Cd2Zn3S3Se2 in R3m, rhombohedral, (0001) biaxial strain, ε = -1.6%; Stillinger-Weber (force field); energy relative to the unstrained cell: 5.081 meV/atom; mean in-plane stress, positive in tension: -2.233 GPa
HfTaC2 in R-3m, rhombohedral; GGA-PBEsol; density of states within about 0.2 eV of the Fermi level: 0.283 states/eV per atom; mean Fermi velocity: 7.365 10⁵ m/s
Ba3ZrTi2Se9 in P4mm, tetragonal; r²SCAN; energy of formation: -1.73 eV/atom
MgZn4O5 in C2/m, -1% biaxial strain in the (001) plane; r2SCAN0; calculated band gap: 4.44 eV; vs measured: Zn0.8Mg0.2O (alloy, wurtzite, P63mc): optical gap = 3.75 eV (film, 300 K, nominal composition, Mg fraction 0.1725 by EDX, Tauc plot of absorption)
Pb5MgS4Se2 in Amm2, orthorhombic; rev-vdW-DF2; hole mass (harmonic mean over directions): 0.343 m_e
Rb2MgFeF6 in R-3m, rhombohedral; PBE+U; net moment: 0.40 μB/atom
NbTaN2 in P-6m2, P-6m2 order with 62% unlike pairs; PET-MAD-S 1.6 (machine-learned potential); volume: 10.8 Å³/atom
Cd2ZnCl6 in C2/m, monoclinic, (010) biaxial strain, ε = +1.6%; PBE+D3(BJ); lattice constant a: 12.09 Å; lattice constant b: 3.717 Å; lattice constant c: 10.61 Å; density: 3.804 g/cm³; mean distance to the nearest neighbour: 2.559 Å; shortest distance from Cd to its first shell of neighbours: 2.636 Å
cubic CsSnBr3 in Pm-3m, +1% biaxial strain in the (110) plane; GLLB-SC; calculated band gap: 1.19 eV
Zr3GeO8 in P-4m2, tetragonal; GGA-PBEsol; calculated band gap: 1.09 eV
GeIn2S2Te2 in Imm2, orthorhombic; GGA-PBE; energy of formation: -0.18 eV/atom
wurtzite AlN in P63mc; WC; volume: 10.5 Å³/atom; vs measured: volume = 10.43 Å³/atom (diffraction)
Fe3GaP in Pm-3m; PET-OMat-S (machine-learned potential) (remark: without LO-TO splitting); top optical phonon: 558 cm-1
Ba3RuCrO7 in I4mm, tetragonal; PBE+U; net moment: 0.00 μB/atom
orthorhombic bismuth nickel oxide in Pnma, orthorhombic, (001) biaxial strain, ε = +1%; CHGNet 0.3.0 (machine-learned potential); volume: 11.9 Å³/atom
Sn2Ge3C3 in P3m1; rVV10 (remark: doubtful: it includes the strain energy of another functional's geometry); energy of formation: 0.69 eV/atom
titanium orthosilicate in Cmmm, orthorhombic; LDA; calculated band gap: 1.03 eV
rock-salt lead monoselenide; GGA-PBE; volume: 30.0 Å³/atom; vs measured: volume = 28.71 Å³/atom (diffraction)
CrNbHfN3 in P3m1; PET-OMat-S (machine-learned potential) (remark: not the ground state); elastic constant C44: 115.7 GPa; highest zone-centre vibration of the computed cell: 556.9 cm⁻¹; Poisson's ratio (Hill average): 0.293; longitudinal speed of sound in a polycrystal: 6.245 km/s; transverse speed of sound in a polycrystal: 3.377 km/s; elastic Debye temperature: 512.3 K
BaLaAl2Ge2 in Pmm2, orthorhombic; GGA-PBE; density of states within about 0.2 eV of the Fermi level: 0.414 states/eV per atom
IrPt3Ge4 in Pm, monoclinic; GGA-PBEsol; density: 13.94 g/cm³; mean distance to the nearest neighbour: 2.468 Å; lattice constant a: 5.617 Å; lattice constant b: 3.704 Å; lattice constant c: 6.112 Å; β of the conventional cell: 90.21 °
TiTaN2 in R-3m, rhombohedral; MACE-MPA-0 (machine-learned potential); energy of formation: -1.40 eV/atom
wurtzite carborundum, (10-10) biaxial strain, ε = +0.8%; GGA-PBEsol; hole mass (harmonic mean over directions): 0.678 m_e; energy relative to the unstrained cell: 1.883 meV/atom; mean in-plane stress, positive in tension: 4.310 GPa; vs measured: unstrained SiC (α, hexagonal, P63mc): hole mass = 1 m_e
BaPbZr2O6 in Pmm2, orthorhombic, +3% strain applied along the [001] axis; MACE-MPA-0 (machine-learned potential); volume: 15.5 Å³/atom